Experiment gives unstrained Na3Sb (P63/mmc) a volume of 29.48 Å³/atom (diffraction). With SevenNet-l3i5 (machine-learned potential), we obtain for hexagonal Na3Sb (space group P63/mmc) (-1.2% biaxial strain in the (11-20) plane) a volume of 29.4 Å³ per atom. With r²SCAN, we obtain for cubic ordered GaSb0.75As0.25 (space group P-43m) a volume of 27.3 Å³ per atom. With PBEsol, we obtain for orthorhombic OsTl2Cl3Br3 (space group Fmm2) ((001) biaxial strain, ε = +2.4%) a volume of 27.2 Å³ per atom. With PBEsol, we obtain for ZrW3TiC5 (space group R3m) a volume of 10.6 Å³ per atom. Experimentally, unstrained TiS2 (P-3m1) has a volume of 18.96 Å³/atom (diffraction). With LDA, we obtain for trigonal titanium disulfide (TiS2) (space group P-3m1) (-1.2% [1-100] uniaxial strain) a volume of 17.1 Å³ per atom. With PBE+D3(BJ), we obtain for Ti2Sn3S10 (space group C2/m) (+0.75% uniaxial strain along [010]) a volume of 21.1 Å³ per atom. With LDA, we obtain for orthorhombic MoW2Si6 (space group C222) ((010) biaxial strain, ε = -3.6%) a volume of 12.5 Å³ per atom. With PBEsol, we obtain for monoclinic Sb4P3I3 (space group Pm) (at a pressure of 2 GPa) a volume of 26.9 Å³ per atom. With PBE, we obtain for Ta2VN3 (space group P-62m) a volume of 11.0 Å³ per atom. With PET-OMat-S (machine-learned potential), we obtain for rhombohedral ordered Ta0.2Nb0.8C (space group R-3m) a volume of 11.4 Å³ per atom. Calculations on CsTlCl3 (space group Fm-3m) (-2% uniaxial strain along [111]) with r²SCAN yield a volume of 34.8 Å³ per atom. With PET-OMat-S (machine-learned potential), we obtain for tetragonal NiTiSi2 (space group P4/mmm) a volume of 12.8 Å³ per atom. With PBEsol, we obtain for hexagonal NiHf6Sb2 (space group P-62m) ((0001) biaxial strain, ε = -0.5%) a volume of 19.9 Å³ per atom. Calculations on Ba4CaCr5O15 (space group P4/m) with PBE+U yield a volume of 12.3 Å³ per atom. With PBE, we obtain for Ta3W2C5 (space group I4/mmm) (+1.6% biaxial strain in the (001) plane) a volume of 11.2 Å³ per atom. Calculations on In2AlGaAs4 (space group Pm) (+1.5% uniaxial strain along [100]) with SevenNet-l3i5 (machine-learned potential) yield a volume of 26.8 Å³ per atom. With PBEsol, we obtain for cubic ordered Ba0.5Ca0.5Zr0.5Ti0.5O3 (space group F-43m) a volume of 13.0 Å³ per atom. Measurements on InSb (F-43m) find a volume of 33.85 Å³/atom (diffraction). Calculations on wurtzite indium antimonide with PBE yield a volume of 36.5 Å³ per atom. Calculations on cubic ordered Mg0.75Cd0.25O (space group Pm-3m) ((110) biaxial strain, ε = +2%) with PBEsol yield a volume of 10.9 Å³ per atom. Experiment gives unstrained Cs2PtCl6 (Fm-3m) a volume of 29.35 Å³/atom (diffraction). With PET-MAD-S 1.6 (machine-learned potential), we obtain for vacancy-ordered double perovskite Cs2PtCl6 (space group Fm-3m) (-0.5% uniaxial strain along [111]) a volume of 30.6 Å³ per atom. Experimentally, Ta2O5 (Pmmm) has a volume of 12.73 Å³/atom (diffraction). With SevenNet-l3i5 (machine-learned potential), we obtain for orthorhombic tantalum pentoxide (Ta2O5) (space group Pmm2) (remark: doubtful) a volume of 12.8 Å³ per atom. With PBEsol, we obtain for BaCaHfZrO6 (space group I-4) a volume of 13.7 Å³ per atom. With PBEsol, we obtain for rhombohedral ZnCaC2O6 (space group R-3) a volume of 10.7 Å³ per atom. Measurements on unstrained Os (P63/mmc) find a volume of 13.98 Å³/atom (diffraction). With PET-OMat-S (machine-learned potential), we obtain for Os (space group P63/mmc) (+2% uniaxial strain along [11-20]) a volume of 14.5 Å³ per atom.